Computed values

At the HISS+SOC level, AgCu2VSe4 (space group P-42m) shows a computed direct band gap of 2.198 eV, a directionally averaged hole effective mass (harmonic mean) of 0.620 m_0, a shear modulus (VRH average) of 14.77 GPa, an E<sub>VRH</sub> of 37.54 GPa, an elastic modulus C<sub>11</sub> of 60.68 GPa and an elastic modulus C<sub>12</sub> of 12.89 GPa.

According to r2SCAN-L, trigonal InGaN<sub>2</sub> (space group #156) (-3% [0001] uniaxial strain) has a computed direct band gap of 0.530 eV. In the lab, In0.5Ga0.5N (alloy, wurtzite, P63mc) shows a band gap of 1.75 eV (film, 295 K, optical absorption).